* CsTiI₃ (I4/mcm): r2SCAN+rVV10 largest atomic magnetic moment 1.67 μB, magnetization 0.00 T, magnetic energy difference ΔE = E_other − EFM (lowest-energy other order) -178.7 meV per magnetic atom
* CsSbO₂ (C2/c): r²SCAN formation energy per atom -1.63 eV atom⁻¹
* Mo5NiGe2 (I4/mcm): r²SCAN mean atomic volume 14.5 Å³/atom
* RbCdSb (P6₃/mmc): HSE06 calculated minimum direct energy gap 0.75 eV
* Be₂GeO₄ (I4̄2d), temperature: 900, bands: hse06, carriers: electrons, doping: 19: AMSET (r2SCAN's bands fitted to HSE06's, with spin-orbit coupling) μn at 900 K from AMSET 10 cm²/Vs, μe (AMSET, 900 K, second-best axis) 10 cm²/Vs, relative contribution of polar optical phonons to electron scattering in the pure crystal at 900 K 99 %, intrinsic electron–polar-phonon scattering rate at 900 K 336.1 per ps, μn from AMSET at 900 K and 10¹⁹ electrons/cm³ 14 cm²/Vs, AMSET n-type conductivity at 900 K for n = 10¹⁹ cm⁻³ 22 S/cm
* Ba₂Nb₅O₉ (P4/mmm): isotropic Eliashberg theory in r2SCAN superconducting critical temperature Tc from the isotropic Eliashberg equations 0.0 K
* Ag₅PS₄Cl₂ (Amm2): r2SCAN+rVV10 mass per unit volume 5.06 g cm⁻³, E_hull (compound itself excluded from the hull) -10 meV per atom, cohesive energy per atom 3.26 eV atom⁻¹
* K₂GaAlSi₂ (P6̄m2): r2SCAN+rVV10 mass per unit volume 2.34 g cm⁻³, cohesive energy per atom 3.19 eV atom⁻¹
* LiI₃ (R32): HSE06 calculated minimum direct energy gap 1.80 eV
* La₃ThO₄F₅ (P4̄3m): r²SCAN mean atomic volume 14.6 Å³/atom
* YCu₂Si₂ (I4/mmm): r²SCAN photon-energy span of the hyperbolic band 0.00 eV, CIELAB chroma 4, L* colour parameter 75, redness (a*) 4, yellowness (b*) 0.00, lowest of the three principal plasma energies 5.07 eV
* IrTeCl (P42/mmc): r2SCAN+rVV10 calculated electronic band gap 0.00 eV
* Na₄AlGe (P3̄m1): r²SCAN formation energy per atom -0.06 eV atom⁻¹
* KNiHg₈ (Fm3̄m): r²SCAN mass per unit volume 10.28 g cm⁻³, E_hull (compound itself excluded from the hull) 115 meV per atom, cohesive energy per atom 0.93 eV atom⁻¹, density of states at the Fermi energy 0.52 per eV per atom
* Y₂O₂(O₂) (C2/m): HSE06 formation energy per atom -3.08 eV atom⁻¹
* Na2WO4 (C2/c): HSE06 calculated minimum direct energy gap 5.55 eV
* Sm₂VO₄(PO₄) (C2/m): r²SCAN max. principal κL (300 K, BTE, r2SCAN) 9.23 W/m·K, cutoff MFP giving half of the total lattice thermal conductivity at 300 K by the BTE with the r2SCAN meta-GGA 44.1 nm, κL (avg., isotopically pure, 300 K, r2SCAN-BTE) 7.67 W/m·K, 4ph scattering rate Γ_4ph normalised by the total rate for heat-carrying modes at 300 K (BTE with r2SCAN force constants) 6 %
* CaThTa₂O₈ (C2): r²SCAN mean atomic volume 13.0 Å³/atom
* Ca₆SiN₂Se (R32): r²SCAN me* 0.38 m_e
* PbBeGeO4 (I-4): PBEsol optical dielectric constant 4.30, lowest optical phonon frequency ω_opt(Γ) 76 cm⁻¹, highest zone-centre vibrational frequency including the LO shift 871 cm⁻¹, mean infrared-active phonon frequency 85 cm⁻¹
* ScGaCl₄ (P2/c): r2SCAN+D4 formation energy per atom -1.89 eV atom⁻¹
* rosiaite-type calcium metaantimonate: r²SCAN mass per unit volume 5.24 g cm⁻³, E_hull (compound itself excluded from the hull) -78 meV per atom, cohesive energy per atom 4.76 eV atom⁻¹
* Rb₂PdAs₂ (Cmcm): HSE06 calculated electronic band gap 1.57 eV
* LiF (Fm-3m): PBE0 formation energy per atom -3.07 eV atom⁻¹ [measured: formation enthalpy -616.9 kJ/mol (298 K, NIST-JANAF thermochemical tables)]
* A15 Ta₃Sb: isotropic Eliashberg theory in PBEsol superconducting critical temperature Tc from the isotropic Eliashberg equations 0.0 K [measured: superconducting temperature 0.7 K (A15)]
* Hf₂Zr₂CN₃ (R3̄m): r2SCAN, from the optical spectrum plasma frequency of the Drude term 7.30 eV
* TlBa₂TaO₆ (I4/m): HSE06 calculated electronic band gap 3.78 eV
* CaMg₂AsN (P4/mmm): DD-r2SCANH with spin-orbit coupling minimum direct energy gap less the fundamental gap with the dielectric-dependent hybrid DD-r²SCANH 0.00 eV
* Fe₂BeSi (Fm3̄m): PBE magnetization M 0.28 μ_B/atom
* BaTl4As2 (Cmmm): r2SCAN+rVV10 flat-surface absorptance averaged over the solar spectrum 44 %, plasmonic quality factor −ε1/ε2 at 1550 nm 0.26, reflectance (1550 nm) 69 %, luminous transmittance in daylight (10 nm film) 22 %, absolute reflectance anisotropy between polarizations at 1550 nm 18 points, middle principal plasma frequency normalised by the highest 0.96
* Mg₃B₁₀ (C2/m): r²SCAN formation energy per atom 0.04 eV atom⁻¹
* Pb₃O₂(CO₃) (Pnma): r2SCAN+rVV10 magnetization M 0.00 μ_B/atom